Computed values

[HSE06] Ta3Mo5 in I4mm: density of states within about 0.2 eV of the Fermi level = 0.410 states/eV per atom
[r2SCAN] Sr2Li2CuAgO4 in C2: volume = 14.5 Å³ per atom
[PBEsol] InGa2AlP4 in P3m1: calculated smallest direct gap = 0.996 eV
[r2SCAN] Ca3SnPb2Hg3O6Cl6 in Cm: mean electron effective mass = 0.77 electron masses
[r2SCAN+rVV10] CoMoAs2 in P6_3/mmc, (10-10) facet, 8.9 Å slab: work function = 4.90 eV
[BLYP] SrTcO3 in C2/m, (100) facet, 12.2 Å slab: electron affinity = 2.76 eV
[HSE06] InGa2BAs4 in R3m, (11-20) facet, 5.9 Å slab (remark: doubtful: it includes the strain energy of another functional's geometry): surface energy = 0.42 J/m²
[HSE12s] SnGeS3 in P2_1/c: calculated band gap = 2.19 eV [measured: band gap 2.23 eV]
[HSE06] Ba2MgS2I2 in I4/mmm: lattice constant a = 5.005 Å, lattice constant c = 17.89 Å, density = 4.571 g/cm³, mean distance to the nearest neighbour = 2.908 Å, shortest distance between two atoms = 2.502 Å
[PET-OMAD-S (machine-learned potential)] Hf2WSi3C6 in P3m1, neutral C vacancy (site 3 of 6), 36-atom cell, from the pure elements: formation energy = 0.68 eV
[MACE-MPA-0+D3(BJ) (machine-learned potential)] CaAgAs in P-62m: volume = 20.8 Å³ per atom [measured: volume 21.32 Å³/atom (diffraction)]
[PBEsol] RuCoNi2 in P-6m2: density of states within about 0.2 eV of the Fermi level = 1.323 states/eV per atom, mean Fermi velocity = 2.554 10⁵ m/s, spin polarisation near the Fermi level = -36.41 %, largest spin moment on one atom = 1.779 μB
[r2SCAN] Hg4S3Se in Pmn21 (remark: doubtful): formation energy = -0.20 eV per atom
[TASK] tetragonal ZrOS: calculated band gap = 1.48 eV
[MACE-MPA-0 (machine-learned potential)] NbFe4Pt5 in P4/mmm: shear modulus (Hill average) = 88.74 GPa, Young's modulus (Hill average) = 234.3 GPa, elastic constant C11 = 384.3 GPa, elastic constant C12 = 134.9 GPa, elastic constant C13 = 178.7 GPa, elastic constant C33 = 236.8 GPa
[PBEsol] Mg3Nb2O7F in P1, closely spaced dopants (remark: doubtful: the cells may differ in a second way, such as a distortion that only some of them made, so their differences needn't come from the stated change): interaction energy of the pair (negative for attraction) = 0.031 eV
[PBEsol] Y3Zn2Ga in P-3m1, (11-20) facet, 10.0 Å slab: surface energy = 1.20 J/m²
[r2SCAN] In5AlP4Sb2 in Pmm2, neutral Sb-on-In antisite (next to 2 P and 2 Sb), 24-atom cell: calculated gap between filled and empty levels = 0.000 eV
[MS0] Cu2InAlO4 in C2/m: calculated widest gap near the Fermi level = 1.113 eV, calculated gap between filled and empty levels = 1.113 eV
[r2SCAN+D3(BJ)-ATM] InAl2Sb3 in Pm, neutral indium-on-aluminum antisite (site 1 of 4), 48 atoms/cell: calculated widest gap near the Fermi level = 1.202 eV, calculated gap between filled and empty levels = 1.202 eV
[PBEsol] Ta2Ru3Co3 in P-4m2, Nb substituting for Ta (next to 8 Co and 4 Ru), 1 in 8: density of states within about 0.4 eV of the Fermi level = 1.103 states/eV per atom
[r2SCAN+rVV10] SiSb4Te7 in P-3m1, Sn substituting for Sb (site 1 of 2), 1 in 12: calculated gap between filled and empty levels = 0.000 eV
[MACE-MPA-0+D3(BJ) (machine-learned potential)] Ca2Ga2O5 in Ima2, S substituting for O (6-fold site), 1 in 20: substitution energy = 3.69 eV
[MACE-MPA-0 (machine-learned potential)] Mg2FePd9 in P4/mmm, neutral magnesium-on-palladium antisite (site 3 of 4), 48-atom supercell, elemental reference states: formation energy = -1.02 eV